Simulation summary

When ZnS (P3m1, No. 156) is calculated with TM, the theoretical minimum direct band gap is 2.302 eV. In the lab, ZnS (zincblende, F-43m) shows a band gap of 3.54 eV (300 K, direct).

We ran r2SCAN+rVV10 on HfPtS₄ (P1, No. 1) (at 1.5 GPa) and found that its theoretical minimum direct band gap is 1.055 eV.

When Sc₂Se₂Te (Immm, No. 71) (+0.5% biaxial strain in the (001) plane) is calculated with r2SCAN0, the theoretical minimum direct band gap is 3.027 eV.

We ran DFT (LDA) on n-butane (C₄H₁₀) and found that its theoretical minimum direct band gap is 6.512 eV.

When C20H16Cl4Cu4As4 (P-1) is calculated with DD-RSH-CAM, the theoretical minimum direct band gap is 3.060 eV.

When a 2D slab of ordered Hf₀.₂₅Zr₀.₂₅Ti₀.₅Se₂ (-0.5% uniaxial strain in its plane, at right angles to a shortest lattice vector) is calculated with DFT-HSE06, the theoretical minimum direct band gap is 0.568 eV, the E_strain is 0.264 meV atom⁻¹ and the uniaxial stress (tension positive) is -0.370 N/m.

We ran OFR2 on RhSnTe (P2₁/c, No. 14) (+1.5% biaxial strain in the (010) plane) and found that its theoretical minimum direct band gap is 0.460 eV.

When ordered Sr₂Sn₀.₇₅Ge₀.₂₅P₂ (P1, No. 1) (on the lattice of Ba8Sn3GeP8) is calculated with vdW-DF, the theoretical minimum direct band gap is 0.771 eV.

When Ba₂LaNbO₆ (C2/m, No. 12) (+3% shear strain between [010] and [100]) is calculated with DFT-r2SCAN, the theoretical minimum direct band gap is 3.705 eV.

When MnBiAsO₅ (P1̄, No. 2) is calculated with DFT-HSE06, the theoretical minimum direct band gap is 3.783 eV and the largest local magnetic moment (spin contribution) is 4.600 μ_B.

We ran DFT-PBEsol on scheelite LuNbO₄ (+2.4% biaxial strain in the (001) plane, other dimensions held) and found that its theoretical minimum direct band gap is 3.817 eV.

We ran DD-r2SCANH on PbCaSn₂O₆ (P4/mmm, No. 123) and found that its theoretical minimum direct band gap is 4.258 eV.

We ran ωB97X on SrTa₂Sb₂O₁₁ (Cm, No. 8) and found that its theoretical minimum direct band gap is 8.902 eV.

We ran DFT-HSE06 on KCO2H (Cmcm) and found that its theoretical minimum direct band gap is 6.197 eV.

We ran DFT-HSE06 on Na₄GaI₅ (C2/m, No. 12) and found that its theoretical minimum direct band gap is 4.026 eV.

We ran HSE06+D3 on δ-GaSe (+2.4% uniaxial strain along [1-100], other dimensions held) and found that its theoretical minimum direct band gap is 1.657 eV, its E_strain is 3.270 meV atom⁻¹ and its uniaxial stress (tension positive) is 2.293 GPa. Measurements on GaSe (P63mc) find a band gap of 2.3 eV (film, 3 layers, 77 K, scanning tunnelling spectroscopy).

We ran HSE12 on tetragonal HfO₂ (+1.6% uniaxial strain along [110]) and found that its theoretical minimum direct band gap is 6.819 eV. As measured, unstrained HfO2 (phase not stated) has a smallest direct gap of 5.9 eV.

We ran HSEsol on BeHg₃STe₃ (Amm2, No. 38) and found that its theoretical minimum direct band gap is 0.398 eV.

We ran SCAN on PbAg₂GeO₄ (I222, No. 23) and found that its theoretical minimum direct band gap is 1.456 eV.

When Ba₃SiS (Imma, No. 74) is calculated with mBJ, the theoretical minimum direct band gap is 0.771 eV.

We ran DD-RSH-CAM on XeC2O4F2 (C2/m) (at 3 GPa) and found that its theoretical minimum direct band gap is 7.454 eV.

We ran Hartree-Fock on Pt2SnGeSe2 (P21) (-3% biaxial strain in the (001) plane) and found that its theoretical minimum direct band gap is 6.279 eV.

We ran DFT (LDA) on C₁₂H₄F₄Br₂O₂ (P1̄, No. 2) and found that its theoretical minimum direct band gap is 1.179 eV.

We ran r2SCAN0 on C10H12N2O8Te2 (P-1) and found that its theoretical minimum direct band gap is 5.425 eV.

When Cs4Ge2Cl4IBr3 (Amm2) is calculated with DFT-HSE06, the theoretical minimum direct band gap is 2.350 eV, the orientationally averaged effective hole mass (harmonic average) is 0.299 m0 and the median photon energy hν for optical transitions is 7.037 eV.

When Ag₂PdF₃Br (Amm2, No. 38) (on the lattice of K2PdF3Br) is calculated with DFT-HSE06, the theoretical minimum direct band gap is 2.332 eV.

We ran MS-PBEl on TlAg₂BiCl₆ (R3̄, No. 148) and found that its theoretical minimum direct band gap is 3.209 eV.

We ran GW (G0W0 from HSE06) on monoclinic AlNbO₄ (C2/m, No. 12) (+1.5% uniaxial strain along [010], other dimensions held) and found that its theoretical minimum direct band gap is 6.406 eV.

We ran DFT (LDA) on a sheet of BiSbTe3 (+4% uniaxial strain along a shortest lattice vector) and found that its theoretical minimum direct band gap is 0.782 eV.

We ran B3LYP on Cd2Mg6S5Te3 (P3m1) (-0.5% biaxial strain in the (0001) plane) and found that its theoretical minimum direct band gap is 1.714 eV.

When AgCNS (C2/c, No. 15) is calculated with GW (G0W0 from r2SCAN), the theoretical minimum direct band gap is 4.134 eV.

When ordered WSe₁.₅Te₀.₅ (R3m, No. 160) is calculated with HISS, the theoretical minimum direct band gap is 1.357 eV.